DFT results

Compound  Symmetry  Case  Functional  Remark  Result  observed
Ca3Sn4Se7  R3  -  r²SCAN+rVV10  -  volume 26.7 Å³ per atom  -
Sc5Ga3  P6_3/mcm  -  DFT-PBE  -  formation energy -0.52 eV per atom  formation enthalpy = -475 kJ/mol (give or take 0.021, by high-temperature direct synthesis calorimetry)
AlN: AlN with 1 O and 2 Si added, and 2 Al removed, in charge state −2, structure faf9a9  -  -  Ours   (PBEsol)  -  energy from the start -1.55 eV  -
ScRhSi  Pnma  (101) slab  PET-MAD, on structures that it relaxed and DFT didn't  on (101), with the saddle 0.06 eV below the gas  barrier to splitting gaseous N2 by a learned potential, which relaxed the structures 0.00 eV  -
La2PtGe  Amm2  -  DFT-PBEsol  -  phonon-limited resistivity at 300 K 63.3 μΩ cm  -
CsLi2VO4  Imm2  -  DFT (r2SCAN)  -  density 2.96 g/cm³; energy above competing phases 109 meV/atom; cohesive energy 4.88 eV/atom  -
LuBe2B2C  I4/mmm  -  DFT (r2SCAN)  -  density 6.30 g/cm³; cohesive energy 5.59 eV/atom; states at Fermi level 0.306 per eV per atom  -
Mg/O co-doped GaAs (Mg: 10^17 cm⁻³, O: 10^15 cm⁻³, growth temperature: 800 °C, anion share: 0.25)  -  -  VASP (PBEsol)  -  log10 of the holes per cm³ 17.04; log10 of the compensating charge per cm³ 14.08; supersaturation 0.730 eV  -
AlSi38BC38N2  Pm  -  DFT (r2SCAN)  -  formation energy -0.32 eV per atom  -
TaO(PO4)  C2/c  -  DFT (r2SCAN)  -  magnetic moment 0.00 μB per atom  -
orthorhombic perovskite NaPaO3  -  (001) slab  r²SCAN+rVV10  -  surface energy 1.24 J/m²  -
Hf2In2N  P-3m1  -  a learned potential, which relaxed it where DFT didn't  -  volume, as a learned potential alone relaxes it 17.93 Å³ per atom; formation energy, as a learned potential alone relaxes it -0.822 eV per atom; energy above rivals, as a learned potential alone relaxes it 107 meV per atom  -
Nd2MgN2Se  P6_3/mmc  (10-10) slab  DFT (r2SCAN)  -  surface energy 0.80 J/m²  -
InSbO4  P-42_1m  -  hybrid DFT (HSE06)  -  computed least direct gap 2.63 eV  -
Na2TiCl6  P-31m  -  r²SCAN+rVV10  -  formation energy -2.00 eV per atom  -
CaThGe3  Pmmn  -  DFT (r2SCAN)  -  magnetic moment 0.00 μB per atom  -
TaMo (B2) with the Mo-richness parameter set to 0.28  -  -  Ours   (PBE, five facets)  -  mean surface energy 2.76 J/m²; spread of the work function 471 meV; mean surface stress 1.10 N/m  -
Si2O3Cl2  P321  -  optB86b-vdW  -  density 1.81 g/cm³; energy above competing phases 40 meV/atom  -
MoN2  P6_3/mmc  -  DFT (r2SCAN)  -  density 7.27 g/cm³; energy above competing phases 32 meV/atom; cohesive energy 5.48 eV/atom  -
Si: silicon with 1 C and 1 Si added, in charge state +2, structure 214bfb  -  -  Ours   (PBEsol)  -  energy from the start 1.10 eV  -
Ti2Pb2O  P-3m1  -  DFT (r2SCAN)  -  density 8.78 g/cm³; cohesive energy 4.56 eV/atom; states at Fermi level 0.482 per eV per atom  -
CmZnAsO  P4/nmm  -  DFT (r2SCAN)  -  density 9.36 g/cm³; energy above competing phases -91 meV/atom; cohesive energy 4.67 eV/atom  -
Cu: the Cu(100) surface with 1 Cu, 1 O and 1 H added, structure a83d78  -  -  Ours   (PBEsol)  -  energy from the start -0.90 eV  -
HfP2  Pnma  (102) surface  DFT (r2SCAN)  -  surface energy 1.31 J/m²  -